DFT results

Calculations on AgCu4Al3 in P3m1, no. 156 with r2SCAN yield an e-ph resistivity at 300 K (I ∥ ab) of 13.52 μΩ cm, a phonon resistivity ρ_ph parallel to c at T = 300 K of 8.769 μΩ cm, an electron-phonon coupling parameter of 0.332 and an electronic mean free path at T = 300 K of 14.01 nm. Calculations on V2CP MAX phase in P63/mmc with r2SCAN yield an e-ph resistivity at 300 K (I ∥ ab) of 22.34 μΩ cm, a phonon resistivity ρ_ph parallel to c at T = 300 K of 15.22 μΩ cm, an electron-phonon coupling parameter of 0.348 and an electronic mean free path at T = 300 K of 6.817 nm. With r2SCAN, we obtain for ScZrP in P4/nmm (on the lattice of ScTiP) an e-ph resistivity at 300 K (I ∥ ab) of 30.90 μΩ cm, a phonon resistivity ρ_ph parallel to c at T = 300 K of 61.90 μΩ cm, an electron-phonon coupling parameter of 0.477 and an electronic mean free path at T = 300 K of 3.939 nm. Calculations on AuRh3 in P-6m2, no. 187 with r2SCAN yield an e-ph resistivity at 300 K (I ∥ ab) of 23.17 μΩ cm, a phonon resistivity ρ_ph parallel to c at T = 300 K of 28.55 μΩ cm, an electron-phonon coupling parameter of 0.702 and an electronic mean free path at T = 300 K of 2.600 nm. Calculations on SrNiCuGa in R3m, no. 160 with r2SCAN yield an e-ph resistivity at 300 K (I ∥ ab) of 8.315 μΩ cm, a phonon resistivity ρ_ph parallel to c at T = 300 K of 49.53 μΩ cm, an electron-phonon coupling parameter of 0.327 and an electronic mean free path at T = 300 K of 10.40 nm. Experimentally, Ag3Sn (Cu3Ti type (oP8), Pmmn) has a resistivity of 12.5 μΩ cm. Calculations on Ag3Sn in I4/mmm with r2SCAN yield an e-ph resistivity at 300 K (I ∥ ab) of 9.545 μΩ cm, a phonon resistivity ρ_ph parallel to c at T = 300 K of 11.54 μΩ cm, an electron-phonon coupling parameter of 0.437 and an electronic mean free path at T = 300 K of 11.84 nm. Calculations on VW3CN3 in P-6m2, no. 187 with r2SCAN yield an e-ph resistivity at 300 K (I ∥ ab) of 19.24 μΩ cm, a phonon resistivity ρ_ph parallel to c at T = 300 K of 14.73 μΩ cm, an electron-phonon coupling parameter of 0.489 and an electronic mean free path at T = 300 K of 6.389 nm. With PBEsol, we obtain for NbTiN in P31m, no. 157 (at the lattice parameters of NbVN) an e-ph resistivity at 300 K (I ∥ ab) of 52.91 μΩ cm, a phonon resistivity ρ_ph parallel to c at T = 300 K of 44.23 μΩ cm, an electron-phonon coupling parameter of 0.235 and an electronic mean free path at T = 300 K of 6.268 nm. In experiments on VN (Fm-3m), the resistivity is 85 μΩ cm (295 K, handbook value) and the electron–phonon coupling constant is 0.54 (by McMillan's formula, Coulomb parameter 0.11). In experiments on VN (cubic (A1), Fm-3m), the resistivity is 86 μΩ cm. Calculations on WC-type vanadium nitride with PBEsol (remark: doubtful) yield an e-ph resistivity at 300 K (I ∥ ab) of 18.70 μΩ cm, a phonon resistivity ρ_ph parallel to c at T = 300 K of 19.54 μΩ cm, an electron-phonon coupling parameter of 0.076 and an electronic mean free path at T = 300 K of 31.20 nm. With r2SCAN, we obtain for copper germanide (Cu3Ge) in I4/mmm, no. 139 an e-ph resistivity at 300 K (I ∥ ab) of 6.685 μΩ cm, a phonon resistivity ρ_ph parallel to c at T = 300 K of 9.204 μΩ cm, an electron-phonon coupling parameter of 0.319 and an electronic mean free path at T = 300 K of 13.24 nm. Calculations on Pd2Au in I4/mmm, no. 139 with PBEsol yield an e-ph resistivity at 300 K (I ∥ ab) of 7.067 μΩ cm, a phonon resistivity ρ_ph parallel to c at T = 300 K of 7.673 μΩ cm, an electron-phonon coupling parameter of 0.216 and an electronic mean free path at T = 300 K of 14.45 nm. Calculations on Au2AgZn4 in R-3m with r2SCAN yield an e-ph resistivity at 300 K (I ∥ ab) of 8.334 μΩ cm, a phonon resistivity ρ_ph parallel to c at T = 300 K of 13.83 μΩ cm, an electron-phonon coupling parameter of 0.494 and an electronic mean free path at T = 300 K of 12.33 nm. Calculations on Nb2CoAl8 in P4/mmm, no. 123 with r2SCAN yield an e-ph resistivity at 300 K (I ∥ ab) of 29.85 μΩ cm, a phonon resistivity ρ_ph parallel to c at T = 300 K of 43.29 μΩ cm, an electron-phonon coupling parameter of 0.708 and an electronic mean free path at T = 300 K of 4.850 nm. With r2SCAN, we obtain for HfIr2Cu in I4/mmm, no. 139 an e-ph resistivity at 300 K (I ∥ ab) of 24.88 μΩ cm, a phonon resistivity ρ_ph parallel to c at T = 300 K of 29.80 μΩ cm, an electron-phonon coupling parameter of 0.648 and an electronic mean free path at T = 300 K of 4.491 nm. Calculations on Ti3MoRh2 in P4/mmm (on the lattice of Ti3MoCu2) with PBEsol yield an e-ph resistivity at 300 K (I ∥ ab) of 19.72 μΩ cm, a phonon resistivity ρ_ph parallel to c at T = 300 K of 30.77 μΩ cm, an electron-phonon coupling parameter of 0.401 and an electronic mean free path at T = 300 K of 5.914 nm. With r2SCAN, we obtain for Ta2NbMoC3 in R3m, no. 160 an e-ph resistivity at 300 K (I ∥ ab) of 59.70 μΩ cm, a phonon resistivity ρ_ph parallel to c at T = 300 K of 91.49 μΩ cm, an electron-phonon coupling parameter of 0.645 and an electronic mean free path at T = 300 K of 2.584 nm. Calculations on Hf2Zr3NbN6 in P-62m, no. 189 with r2SCAN yield an e-ph resistivity at 300 K (I ∥ ab) of 56.86 μΩ cm, a phonon resistivity ρ_ph parallel to c at T = 300 K of 11.17 μΩ cm, an electron-phonon coupling parameter of 0.482 and an electronic mean free path at T = 300 K of 5.733 nm. As measured, unstrained Pt (face-centered cubic, Fm-3m) has a resistivity of 10.6 μΩ cm. With PBEsol, we obtain for Pt in Fm-3m (+3% uniaxial strain along [111]) an e-ph resistivity at 300 K (I ∥ ab) of 8.025 μΩ cm and an electronic mean free path at T = 300 K of 5.641 nm. With r2SCAN, we obtain for ZrNi2Ge in P63/mmc, no. 194 an e-ph resistivity at 300 K (I ∥ ab) of 25.83 μΩ cm, a phonon resistivity ρ_ph parallel to c at T = 300 K of 107.1 μΩ cm, an electron-phonon coupling parameter of 0.444 and an electronic mean free path at T = 300 K of 5.624 nm. Calculations on HfPt2Ni in I4/mmm, no. 139 with r2SCAN yield an e-ph resistivity at 300 K (I ∥ ab) of 15.62 μΩ cm, a phonon resistivity ρ_ph parallel to c at T = 300 K of 12.12 μΩ cm, an electron-phonon coupling parameter of 0.191 and an electronic mean free path at T = 300 K of 11.85 nm. Calculations on Y2NO in R-3m, no. 166 (at the lattice parameters of Sc2NO) with r2SCAN yield an e-ph resistivity at 300 K (I ∥ ab) of 6.605 μΩ cm, a phonon resistivity ρ_ph parallel to c at T = 300 K of 6.522 μΩ cm, an electron-phonon coupling parameter of 0.323 and an electronic mean free path at T = 300 K of 16.84 nm. Calculations on Si3C in P3m1, no. 156 with PBEsol yield an e-ph resistivity at 300 K (I ∥ ab) of 34.50 μΩ cm, a phonon resistivity ρ_ph parallel to c at T = 300 K of 67.03 μΩ cm, an electron-phonon coupling parameter of 0.605 and an electronic mean free path at T = 300 K of 5.275 nm. With r2SCAN, we obtain for La4Zn2O in I4/mmm, no. 139 an e-ph resistivity at 300 K (I ∥ ab) of 50.96 μΩ cm, a phonon resistivity ρ_ph parallel to c at T = 300 K of 57.57 μΩ cm, an electron-phonon coupling parameter of 0.261 and an electronic mean free path at T = 300 K of 6.639 nm. Calculations on PtAg2Cu4 in I4/mmm, no. 139 with r2SCAN yield an e-ph resistivity at 300 K (I ∥ ab) of 6.045 μΩ cm, a phonon resistivity ρ_ph parallel to c at T = 300 K of 5.627 μΩ cm, an electron-phonon coupling parameter of 0.188 and an electronic mean free path at T = 300 K of 20.66 nm.